{"compound": "In₅S₈", "space_group": "#119", "system": "aluminum substitutional on indium (4-fold site), 1 out of 10", "method": "PET-OMAD-S (machine-learned potential)", "substitution energy [eV]": -0.95}
{"compound": "CaCo2Si2N", "space_group": "I4/mmm", "system": "(100) surface, 7.4 Å film", "method": "PET-OMat-S (machine-learned potential)", "surface energy [J/m²]": 1.78}
{"compound": "HfFe₂Ge", "space_group": "#225", "method": "DFT (PBEsol)", "lattice constant a [Å]": 5.908, "density [g/cm³]": 11.68, "mean distance to the nearest neighbour [Å]": 2.558, "shortest distance between two atoms [Å]": 2.558}
{"compound": "Ni₂GaGeO₆", "space_group": "#146", "method": "DFT (r2SCAN)", "lattice constant a [Å]": 4.936, "lattice constant c [Å]": 13.34}
{"compound": "Nb₂MoGa₂", "space_group": "#127", "system": "(100) facet, 10.1 Å slab", "method": "optB88-vdW", "work function [eV]": 4.48}
{"compound": "Co₄NiAl₃", "space_group": "#160", "system": "(11-20) facet, 6.5 Å slab", "method": "DFT (r2SCAN)", "density of states within about 0.2 eV of the Fermi level [states/eV per atom]": 0.675, "spin polarisation near the Fermi level [%]": -40.34, "largest spin moment on one atom [μB]": 2.098}
{"compound": "Ta₅Cu₄Ge₄", "space_group": "#2", "system": "neutral tantalum-on-copper antisite, 26-atom simulation cell, with respect to the elemental phases", "method": "hybrid DFT (HSE06)", "remark": "doubtful: it includes the strain energy of another functional's geometry", "formation energy [eV]": 1.61}
{"compound": "MgY₂Rh", "space_group": "#123", "system": "copper substitutional on magnesium, 1 out of 8", "method": "DFT (r2SCAN)", "density of states within about 0.4 eV of the Fermi level [states/eV per atom]": 0.687}
{"compound": "Sc₂NO", "space_group": "#166", "system": "neutral oxygen vacancy, 28-atom simulation cell, with respect to the elemental phases", "method": "MACE-MPA-0 (machine-learned potential)", "formation energy [eV]": 6.67}
{"compound": "M'-LuTaO4", "space_group": "P2/c", "system": "Ce substituting for Lu, 1 in 4", "method": "DFT (r2SCAN)", "net spin moment of the cell [μB]": 1, "largest spin moment on one atom [μB]": 0.921}
{"compound": "Sc₆Sn₂N", "space_group": "#225", "method": "HSE12", "calculated band gap [eV]": 0.00}
{"compound": "HfPtGa₆", "space_group": "#166", "system": "neutral platinum vacancy, 32-atom simulation cell, with respect to the elemental phases", "method": "r2SCAN+SOC", "remark": "doubtful: it includes the strain energy of another functional's geometry", "formation energy [eV]": 2.18}
{"compound": "TaMnPt₂", "space_group": "#123", "system": "neutral platinum-on-tantalum antisite, 32-atom simulation cell, with respect to the elemental phases", "method": "DFT (PBEsol)", "formation energy [eV]": 1.11}
{"compound": "CuC₃NH₄I", "system": "neutral nitrogen vacancy in a sheet, 40-atom host supercell", "method": "HISS", "remark": "doubtful", "ionization energy [eV]": 5.46}
{"compound": "Hg₂SeTe", "space_group": "#115", "system": "(100) facet, 15.7 Å slab", "method": "hybrid DFT (HSE06)", "calculated band gap [eV]": 0.62}
{"compound": "Ga₄NP₂As", "space_group": "#156", "method": "vdW-DF3-opt2", "density of states within about 0.4 eV of the Fermi level [states/eV per atom]": 0.065}
{"compound": "Sr₃Ca₅", "space_group": "#166", "method": "DFT (r2SCAN)", "density of states within about 0.2 eV of the Fermi level [states/eV per atom]": 1.140}
{"compound": "U₂N₂Te", "space_group": "#139", "method": "DFT (PBEsol)", "lattice constant a [Å]": 3.829, "lattice constant c [Å]": 12.37, "density [g/cm³]": 11.57, "mean distance to the nearest neighbour [Å]": 2.451, "shortest distance between two atoms [Å]": 2.230, "experiment": "a = 3.967, c = 12.58 Å (diffraction), density 10.64 g/cm³ ((Na0.25Bi0.75)2O2Cl type, X-ray density)"}
{"compound": "SrBiO2Br", "space_group": "P21/m", "system": "(010) surface, 4.2 Å film", "method": "hybrid DFT (HSE06)", "ionization energy [eV]": 6.77}
{"compound": "SiO₂", "space_group": "#1", "system": "neutral oxygen vacancy (site 2 of 8), 24-site supercell, μ_O at the O-rich limit", "method": "hybrid DFT (HSE06)", "remark": "doubtful: it includes the strain energy of another functional's geometry", "formation energy [eV]": 5.84}
{"compound": "SnGe3SeSTe2", "space_group": "Pm", "method": "OFR2", "remark": "doubtful: it includes the strain energy of another functional's geometry", "formation energy [eV per atom]": -0.16}
{"compound": "HfZrZn₄", "space_group": "#216", "system": "gallium substitutional on zinc, 1 out of 16", "method": "hybrid DFT (HSE06)", "substitution energy [eV]": -0.72}
{"compound": "CsAlSe2", "space_group": "C2/c", "system": "(001) surface, 22.2 Å film", "method": "DFT (PBEsol)", "electron affinity [eV]": 2.67}
{"compound": "Sr2FeAs2O6", "space_group": "C2/m", "method": "GAM", "largest spin moment on one atom [μB]": 3.608}
{"compound": "Au", "space_group": "#12", "system": "substitutional copper dopant (site 2 of 2), 1 out of 27", "method": "DFT (r2SCAN)", "lattice constant a [Å]": 4.990, "lattice constant b [Å]": 2.884, "lattice constant c [Å]": 7.437, "mean distance from the doped site to its 12 nearest neighbours [Å]": 2.860, "change in volume per atom [%]": -1.110}
{"compound": "Si₄GeSn₃", "space_group": "#35", "method": "hybrid DFT (HSE06)", "density of states within about 0.4 eV of the Fermi level [states/eV per atom]": 0.020}
{"compound": "Pd₈AgTe₂", "space_group": "#12", "system": "(100) facet, 13.8 Å slab", "method": "hybrid DFT (HSE06)", "remark": "doubtful: it includes the strain energy of another functional's geometry", "surface energy [J/m²]": 0.60}
{"compound": "Pt4AuCu", "space_group": "P4/mmm", "system": "neutral Cu vacancy, 24-atom cell", "method": "DFT (r2SCAN)", "mean outward shift of the defect site's first shell of neighbours [Å]": -0.033, "largest shift of a host atom [Å]": 0.052}
{"compound": "Y₃IrNi₂Al₃", "space_group": "#189", "system": "(10-10) facet, 18.1 Å slab", "method": "DFT (LDA)", "remark": "doubtful: it includes the strain energy of another functional's geometry", "surface energy [J/m²]": 1.65}
{"compound": "MnSn₂O₂Cl₂", "space_group": "#12", "system": "2D sheet, layer count 1", "method": "r2SCAN+rVV10", "remark": "not the ground state", "magnetic moment [μB per atom]": 0.71}
{"compound": "LaPt₄Pd", "space_group": "#191", "method": "PET-OMat-S (machine-learned potential)", "volume [Å³ per atom]": 18.9}
{"compound": "NbIr₈", "space_group": "#139", "system": "(110) facet, 5.8 Å slab", "method": "hybrid DFT (HSE06)", "remark": "doubtful: it includes the strain energy of another functional's geometry", "surface energy [J/m²]": 3.12}